Calculated properties

MACE-MPA-0 (machine-learned potential) run on In2Ga2AlSb3As2 (Cm) finished: formation enthalpy = -0.20 eV atom⁻¹
DFT (PBE) run on monoclinic Hf3C2N (No. 12) (remark: doubtful: it includes the strain energy of another functional's geometry) finished: formation enthalpy = -1.37 eV atom⁻¹
DFT (PBEsol) run on orthorhombic Ga3PAs2 (No. 44) finished: formation enthalpy = -0.34 eV atom⁻¹
r2SCAN+rVV10 run on rhombohedral ScLa2FeO6 (No. 148) (remark: not the ground state) finished: formation enthalpy = -3.34 eV atom⁻¹
DFT-LDA run on orthorhombic PAsO4 (No. 62), freestanding sheet, layer count 1 finished: formation enthalpy = -1.75 eV atom⁻¹
DFT (PBEsol) run on hexagonal ScRuGe (No. 189) (remark: doubtful: it includes the strain energy of another functional's geometry) finished: formation enthalpy = -0.80 eV atom⁻¹
DFT (PBEsol) run on VReSe2S2, freestanding sheet finished: formation enthalpy = -0.76 eV atom⁻¹
DFT (PBE) run on BaSrHfZrO6 (I-4) finished: formation enthalpy = -3.35 eV atom⁻¹
DFT (PBE) run on monoclinic Fe6Co4NiPt (No. 12) finished: formation enthalpy = -0.02 eV atom⁻¹
r2SCAN meta-GGA run on RuCo2Ni2 (R-3m) (remark: doubtful: it includes the strain energy of another functional's geometry) finished: formation enthalpy = 0.12 eV atom⁻¹
PBE+D3(BJ) run on trigonal ordered Hg0.5Zn0.5Se (No. 156) (remark: doubtful: it includes the strain energy of another functional's geometry) finished: formation enthalpy = -0.37 eV atom⁻¹
r2SCAN+D4 run on monoclinic ordered In0.4Ga0.4Al0.2P (No. 8) (remark: doubtful: it includes the strain energy of another functional's geometry) finished: formation enthalpy = -0.48 eV atom⁻¹
vdW-DF-cx run on orthorhombic TiNiSi2 (No. 31) (remark: doubtful: it includes the strain energy of another functional's geometry) finished: formation enthalpy = -0.58 eV atom⁻¹
r2SCAN meta-GGA run on orthorhombic ordered AlAs0.125P0.125Sb0.75 (No. 38) finished: formation enthalpy = -0.33 eV atom⁻¹
TPSS run on orthorhombic SrSnO3 (strontium tin oxide) (No. 74) (remark: doubtful: it includes the strain energy of another functional's geometry) finished: formation enthalpy = -2.36 eV atom⁻¹
PET-OMat-S (machine-learned potential) run on monoclinic Fe5Pt3Ni4 (No. 6) finished: formation enthalpy = -0.14 eV atom⁻¹
PET-OMat-S (machine-learned potential) run on monoclinic Pd3Pt3Si2Ge (No. 6) finished: formation enthalpy = -0.63 eV atom⁻¹
r2SCAN meta-GGA run on orthorhombic SrSnS3 (No. 62) finished: formation enthalpy = -1.32 eV atom⁻¹
DFT (PBEsol) run on trigonal Ni2In3 (No. 164) finished: formation enthalpy = -0.21 eV atom⁻¹ [observed: formation enthalpy = -104 kJ/mol (at 298 K)]
PET-MAD-S 1.6 (machine-learned potential) run on Zn2Cd4Se3Te3 (Cm) finished: formation enthalpy = -0.67 eV atom⁻¹
DFT (PBEsol) run on tetragonal ZrTa2C3 (No. 139) finished: formation enthalpy = -0.77 eV atom⁻¹
MACE-MPA-0 (machine-learned potential) run on trigonal HgAs2O6 (No. 162) finished: formation enthalpy = -1.18 eV atom⁻¹
PBE+D3(BJ) run on BiTaS4 (Cm), sheet, 1 layer finished: formation enthalpy = -0.53 eV atom⁻¹
DFT (PBE) run on Sn4S5Te3 (R3m) finished: formation enthalpy = -0.24 eV atom⁻¹
DFT (PBE) run on hexagonal CrMoN2 (No. 194) (remark: doubtful) finished: formation enthalpy = -0.43 eV atom⁻¹
r2SCAN meta-GGA run on Zr2S3O (Pmc21) finished: formation enthalpy = -2.12 eV atom⁻¹
PBE+D3(BJ) run on trigonal ZrSeTe (No. 156), freestanding sheet, layer count 1 finished: formation enthalpy = -0.98 eV atom⁻¹
DFT (PBEsol) run on Co2SbAsSe2 (P21) finished: formation enthalpy = -0.39 eV atom⁻¹
DFT-LDA run on monoclinic V3IrO8 (No. 10) finished: formation enthalpy = -2.30 eV atom⁻¹
DFT (PBEsol) run on thortveitite-type scandium pyrosilicate finished: formation enthalpy = -3.22 eV atom⁻¹
DFT (PBE) run on delafossite copper indium oxide finished: formation enthalpy = -1.14 eV atom⁻¹
PBE+D3(BJ) run on tetragonal LaC2 (I4/mmm) (remark: doubtful: it includes the strain energy of another functional's geometry) finished: formation enthalpy = -0.22 eV atom⁻¹ [observed: formation enthalpy = -17 kcal/mol (298 K)]